First-principles data

CoCr2As2O10 (P21/c) was studied in PBE+U, where its cell parameter a equals 6.546 Å, its length of lattice vector b equals 7.843 Å, its c equals 7.267 Å and its lattice angle β of the conventional cell equals 90.90 deg.

Within LDA, Cd2Ga2O5 (P-3m1) (at 2 GPa) (remark: without LO-TO splitting) is found to have a maximum zone-center phonon frequency (no LO-TO splitting) of 543 cm^-1.

Within GW (G0W0 from PBE), ordered In0.5Ga0.5Se (P-3m1) (+1.2% (0001) biaxial strain) is found to have a computed band gap of 0.86 eV.

Within PBE+U, Cd2CoGe2O7 (P-421m) is found to have a formation energy from the elements of -1.71 eV atom⁻¹.

CdI2-type platinum(IV) selenide was studied in rev-vdW-DF2 (remark: without LO-TO splitting), where its maximum zone-center phonon frequency (no LO-TO splitting) equals 216 cm^-1.

TaAl (R-3m) was studied in r2SCAN, where its density of states within about 0.2 eV of the Fermi energy equals 0.578 states/eV per atom.

HfSnO4 (P21/m) was studied in PBE, where its static dielectric constant ε0 equals 19.6.

Within PBEsol, Ca3Ag3As2P (P-62m) is found to have a cell parameter a of 7.055 Å, a c of 4.207 Å, a density of 5.720 g/cm^3 and a mean NN distance of 2.776 Å.

Within PBEsol, Ba2BiTaO6 (R-3) is found to have a volume of 15.7 A^3/atom.

SnSi3C2Ge2 (Pm) (at 20 GPa) was studied in optB88-vdW, where its volume equals 13.9 A^3/atom.

Within PBEsol, NiPtF6 (R-3) is found to have a volume of 11.8 A^3/atom. In the lab, it shows a volume of 12.00 Å³/atom (diffraction).

Zr2SnHfO8 (I-42m) (on the lattice of Zr2SnGeO8) was studied in PBE, where its mean NN distance equals 2.034 Å and its mean Hf-site bond distance (CN = 4) equals 2.130 Å.

Within PBEsol, Ag5AsBr2 (R-3m) is found to have a density of states within about 0.2 eV of the Fermi energy of 0.211 states/eV per atom.

Within HSE06@PBE, Ca2AsH (P-6m2) (at 6 GPa) is found to have a computed band gap of 2.18 eV.

hexagonal GST225 (-1.6% (0001) biaxial strain) was studied in rVV10 (remark: without LO-TO splitting), where its maximum zone-center phonon frequency (no LO-TO splitting) equals 163 cm^-1. Experimentally, unstrained Ge2Sb2Te5 (alloy, P-3m1) has a highest zone-centre phonon of 173.4 cm⁻¹ (Raman scattering at 633 nm).

Within PET-OMat-S (machine-learned potential), Mn2Ni4InSb (R-3m) is found to have a K0 of 133 GPa.

MgAg2SiS4 (Pmn21) was studied in r2SCAN+D4, where its volume equals 21.3 A^3/atom.

Within LDA, ScAl3O6 (P-3m1) (at 12 GPa) is found to have a computed band gap of 4.05 eV.

Sc5InN6 (C2/m) (+0.5% (100) biaxial strain) was studied in WC, where its volume equals 11.6 A^3/atom.

Within r2SCAN+D4, aluminum monophosphide (AlP) (P63mc) (at 10 GPa) is found to have a volume of 18.6 A^3/atom.

Within PET-OMat-S (machine-learned potential), HgZn5S6 (Pm) is found to have a volume of 21.2 A^3/atom.

Within GFN1-xTB (tight binding), SnSi11 (R3) (+3% (0001) biaxial strain) is found to have a volume of 23.7 A^3/atom.

Mg3Sb (Pm-3m) was studied in rSCAN, where its formation energy from the elements equals -0.19 eV atom⁻¹.

ordered Mg0.75Zn0.25O (R-3m) (+0.5% [0001] uniaxial strain) was studied in PBEsol, where its volume equals 9.6 A^3/atom.